First-principles data

Be1 Cu1 F4 (P2_1/c, no. 14) | DFT-r2SCAN | net spin moment: 0.17 μ_B/atom
Cd1 Mn1 Te2 (Pmm2, no. 25) | DFT (LDA) (remark: not the ground state) | net spin moment: 1.25 μ_B/atom
inverse Heusler Fe2CoSi (F-43m, no. 216), +1.5% biaxial strain in the (001) plane, other dimensions held | DFT-PBEsol | net spin moment: 1.23 μ_B/atom; vs experiment: unstrained Fe2CoSi (F-43m): saturation moment per atom 1.22 μB (polycrystal, 5 K, SQUID magnetometry at 5 T)
Cl3 Rb1 V1 (P6_3/mmc, no. 194) | DFT-r2SCAN (remark: not the ground state) | net spin moment: 0.60 μ_B/atom
Ag4 Co1 Fe1 Pd6 (I4/mmm, no. 139) | DFT-HSE06 (remark: not the ground state) | net spin moment: 0.59 μ_B/atom
F3 Tl1 V1 (Pm-3m, no. 221) | rSCAN | net spin moment: 0.00 μ_B/atom
Br2 Cl4 Mo1 Rb2 (I4/mmm, no. 139) | r2SCAN+rVV10 | net spin moment: 0.22 μ_B/atom
TiCoIrAl (Pmmm) | HLE17 | net spin moment: 0.25 μ_B/atom
Al1 Co1 Ru1 (Cmcm, no. 63) | DFT-r2SCAN | net spin moment: 0.90 μ_B/atom
O6 Ta1 V1 Zr1 (P4_2nm, no. 102) | DFT-HSE06 | net spin moment: 0.22 μ_B/atom
Co1 Cu1 Ga2 Ir2 Ti2 (P-4m2, no. 115) | HISS | net spin moment: 0.12 μ_B/atom
Er1 Pd1 Sb1 (F-43m, no. 216) | DFT-r2SCAN | net spin moment: 0.98 μ_B/atom
FeCoNiPt (Pmmm) | vdW-DF-cx | net spin moment: 1.38 μ_B/atom; vs experiment: Fe0.25Co0.25Ni0.25Pt0.25 (alloy, Fm-3m): saturation moment per atom 1.464 μB (magnetization isotherm at 50 K)
Al1 Ir1 Mn1 Pt1 (F-43m, no. 216) | DFT-PBEsol | net spin moment: 1.10 μ_B/atom
Fe2 Ga1 Y2 (Immm, no. 71) | DFT-PBEsol | net spin moment: 0.37 μ_B/atom
ScZrCoZn (P4mm), +1.5% shear strain between [001] and [100] | DFT-r2SCAN | net spin moment: 0.20 μ_B/atom
Gd1 H1 O1 (P4/nmm, no. 129) | DFT (LDA) | net spin moment: 2.33 μ_B/atom
BaMn2Bi2 (I4/mmm) | r2SCAN+rVV10 | net spin moment: 0.00 μ_B/atom
Heusler Co2MnSn | DFT-PBEsol | net spin moment: 1.25 μ_B/atom; vs experiment: saturation moment per atom 1.27 μB (saturation magnetisation)
Ir1 Ni1 Sn1 Ti1 (I-4m2, no. 119) | DFT-r2SCAN | net spin moment: 0.26 μ_B/atom
NiO2F2 (P-1), on the lattice of PdO2F2 | TASK | net spin moment: 0.00 μ_B/atom
Co2 Si2 Tb1 (I4/mmm, no. 139) | DFT-PBEsol | net spin moment: 1.23 μ_B/atom
Co3 Ta1 (Fmmm, no. 69) | PBEsol+SOC | net spin moment: 0.57 μ_B/atom
Co2 Ge1 La2 Si1 (P4mm, no. 99) | DFT-HSE06 (remark: doubtful: it relaxed to a cell whose proportions differ from the given one's by over 8%) | net spin moment: 0.62 μ_B/atom